With PBEsol, we obtain for PtCu$_4$ [Immm] ((001)-plane biaxial strain: +1.6%) a V/N of 12.4 Å3/atom. Calculations on AuNiSe$_2$ [Amm2] with SevenNet-0 (machine-learned potential) yield a V/N of 22.1 Å3/atom. Calculations on MgTe [Fm-3m] (started as P3221) with AM05 yield a V/N of 26.0 Å3/atom. When MgTe (P63mc) is measured, the volume is 32.42 Å³/atom (diffraction). With SCAN, we obtain for zinc-blende CdTe a V/N of 34.5 Å3/atom. Experiment gives CdTe (F-43m) a volume of 34.01 Å³/atom (diffraction). Calculations on La$_2$WO$_6$ [I$\bar{4}$2m] ((001)-plane biaxial strain: +1%) with PBE yield a V/N of 17.0 Å3/atom. Experimentally, unstrained La2WO6 (Pmn21) has a volume of 15.04 Å³/atom (298 K, diffraction). Calculations on Al$_3$Ta$_3$N$_8$ [Pm] ((001)-plane biaxial strain: +0.75%) with MACE-MPA-0 (machine-learned potential) yield a V/N of 13.4 Å3/atom. With PBE, we obtain for ZrCoBi [F$\bar{4}$3m] a V/N of 20.0 Å3/atom. With LDA, we obtain for ordered Mg$_{0.5}$Zn$_{0.5}$SnO$_3$ [R3] a V/N of 11.1 Å3/atom. Calculations on antiperovskite La3InN [Pm-3m] with SevenNet-l3i5 (machine-learned potential) yield a V/N of 27.2 Å3/atom. In the lab, La3InN (Pm-3m) shows a volume of 26.96 Å³/atom (diffraction). Calculations on demicheleite-(Br) (BiSBr) (uniaxial strain ε = +1.5% along [010]) with r2SCAN+D3(BJ) yield a V/N of 27.5 Å3/atom. Experimentally, unstrained BiSBr (Pnma) has a volume of 26.00 Å³/atom (diffraction). With MACE-MPA-0 (machine-learned potential), we obtain for Pt2AlCu9 [P4/mmm] a V/N of 12.8 Å3/atom. Calculations on BaPbHf$_2$O$_6$ [P4/mmm] with SevenNet-0 (machine-learned potential) yield a V/N of 14.6 Å3/atom. Calculations on Ni$_3$Sn$_4$ [C2/m] with PBE yield a V/N of 18.8 Å3/atom. Measurements on it find a volume of 17.86 Å³/atom (diffraction). Calculations on Al2SnO5 [P-1] (-0.8% biaxial strain in the (001) plane) with SevenNet-l3i5 (machine-learned potential) yield a V/N of 10.8 Å3/atom. With r2SCAN, we obtain for Al2NP [P-3m1] a V/N of 11.6 Å3/atom. With r2SCAN, we obtain for spinel Y$_2$ZnSe$_4$ a V/N of 26.8 Å3/atom. Calculations on TaNb$_5$P$_6$ [R32] (pressure: 3 GPa) with PET-OMat-S (machine-learned potential) yield a V/N of 15.9 Å3/atom. With PBE+U, we obtain for Na2Mn3AsO8 [R-3m] a V/N of 11.9 Å3/atom. Calculations on ScInO$_2$Se [P2/m] (pressure: 10 GPa) with PBEsol yield a V/N of 15.1 Å3/atom. Calculations on ordered CdS$_{0.5}$Te$_{0.25}$Se$_{0.25}$ [P1] with SevenNet-0 (machine-learned potential) yield a V/N of 29.5 Å3/atom. With PET-MAD-S 1.6 (machine-learned potential), we obtain for BaPbAl4Te8 [P422] a V/N of 34.2 Å3/atom. With SevenNet-0 (machine-learned potential), we obtain for NaLaHf$_2$O$_6$ [Amm2] a V/N of 13.9 Å3/atom. Calculations on 2H-WSe2 [P63/mmc] with rVV10 yield a V/N of 21.5 Å3/atom. In the lab, it shows a volume of 20.26 Å³/atom (diffraction). Calculations on Cd2SnSe2Te [Imm2] with PBEsol yield a V/N of 25.1 Å3/atom.